Calculated properties

| crystal | space group | system | functional | remark | result | lab value |
|---|---|---|---|---|---|---|
| monoclinic MoTaS2Se2 | P2/m | 2D sheet, 3 layers | DFT-LDA | doubtful | vacuum work function 6.11 eV | - |
| tetragonal HfPtPdCu intermetallic | I-4m2 | - | DFT (PBEsol) | - | near-Fermi-level density of states (DOS, window half-width ≈ 0.4 eV) 0.353 states/eV per atom | - |
| monoclinic AlIn3PAs3 | Pm | neutral In interstitial, 32-atom cell | DFT (PBEsol) | - | computed energy separation between the highest filled and lowest empty states 0.000 eV | - |
| KSnH | Ama2 | (100) surface, 9.3 Å film | DFT-LDA | - | computed smallest valence-to-conduction band gap at the same k-point 0.355 eV | - |
| trigonal cesium lead indium chloride CsPbInCl6 | P312 | Sn atom occupying a Pb lattice site, 1 in 6 | HSE06 hybrid DFT | doubtful: it includes the strain energy of another functional's geometry | energy of substitution 0.68 eV | - |
| monoclinic indium aluminum telluride InAlTe3 | P21/c | - | PET-OMAD-S (machine-learned potential) | - | ΔH_f -0.30 eV per atom | - |
| orthorhombic tungsten vanadium tin sulfide W2VSnS8 | Imm2 | - | PBEsol+DMFT | - | largest persistent d-electron local moment in the paramagnet 0.952 μB; max. d-shell μ_inst 1.939 μB; quasiparticle mass enhancement 1/Z 2.061 | - |
| trigonal strontium niobium aluminum oxide Sr3NbAl2O9 | P-3m1 | neutral Sr monovacancy (site 2 of 2), 45-atom cell, from the pure elements | PET-OMat-S (machine-learned potential) | - | defect formation enthalpy ΔH_f 8.40 eV | - |
| orthorhombic Ta4W3Ir intermetallic | Pmmm | Ti atom occupying a Ta lattice site (next to 2 Ir and 6 W), 1 in 16 | HSE06 hybrid DFT | - | energy of substitution 0.05 eV | - |
| Y5Au4Al | P4/mmm | (110) surface, 10.1 Å film | PET-OMat-S (machine-learned potential) | - | γ_surf 0.89 J/m2 | - |
| cotunnite HfO2 | Pnma | Se substituting for O (3-fold site), 1 in 16 | HSE06 hybrid DFT | - | cell length a 5.787 Å; b-axis length 3.392 Å; c lattice constant 6.474 Å; mean distance between the dopant and its 3 nearest neighbours 2.538 Å; relative variation of the volume per atom 7.023 % | - |
| Ca2Cu4ZnSi3 | P-4m2 | neutral Zn-on-Cu antisite (site 2 of 3), 30-atom cell, from the pure elements | PET-OMAD-S (machine-learned potential) | - | defect formation enthalpy ΔH_f 0.06 eV | - |
| vacancy-ordered double perovskite rubidium hexachlorostannate | - | - | GW (G0W0@PBEsol) | - | computed energy gap 5.01 eV | optical gap = 4.42 eV (powder, diffuse reflectance) |
| rhombohedral CsHSe | R3m | (11-20) facet, 16.8 Å film | WC | - | computed energy gap 2.72 eV | - |
| Y3Rh4In7 | P-1 | neutral In interstitial, 28-atom cell, from the pure elements | DFT (PBEsol) | - | defect formation enthalpy ΔH_f 0.94 eV | - |
| triclinic Pd2CoGe5Sb3 | P1 | - | r2SCAN+rVV10 | doubtful: it includes the strain energy of another functional's geometry | mixing enthalpy with respect to P-1 CoPd2Sb8 and P-1 CoPd2Ge8 42.66 meV per atom | - |
| monoclinic Sn3GeSi9C | Cm | - | HSE06 hybrid DFT | - | average volume per atom 21.0 Å3/atom | - |
| orthorhombic HgCd4SSe4 | Imm2 | neutral Cd monovacancy (site 2 of 4), 30-atom cell | r2SCAN meta-GGA | - | avg. 1NN radial relaxation around the defect (+ outward, − inward) -0.115 Å; max. displacement of host atoms 0.263 Å | - |
| tetragonal Ti2Cd2Tl3CsO8 | P-4 | - | HSE06 hybrid DFT | - | average volume per atom 19.0 Å3/atom | - |
| tetragonal thallium copper manganese selenide TlCuMnSe2 | I-4m2 | In atom occupying a Mn lattice site, 1 in 5 | PET-OMat-S (machine-learned potential) | not the ground state | energy of substitution 0.66 eV | - |
| rhombohedral V3Ru2Fe2 intermetallic | R-3m | - | DFT (PBEsol) | - | average volume per atom 12.3 Å3/atom | - |
| tetragonal ordered GaP0.5Sb0.5 | I-42d | (110) facet, 4.1 Å film | HSE06 hybrid DFT | - | computed energy gap 2.09 eV | - |
| Bi6As2SbS11 | P1 | close pair | r2SCAN meta-GGA | doubtful: it includes the strain energy of another functional's geometry | pair association energy (negative favors association) -2.275 eV | - |
| orthorhombic titanium niobium silicide TiNb3Si2 | Fmm2 | - | PET-OMat-S (machine-learned potential) | - | bulk modulus B_0 170 GPa | - |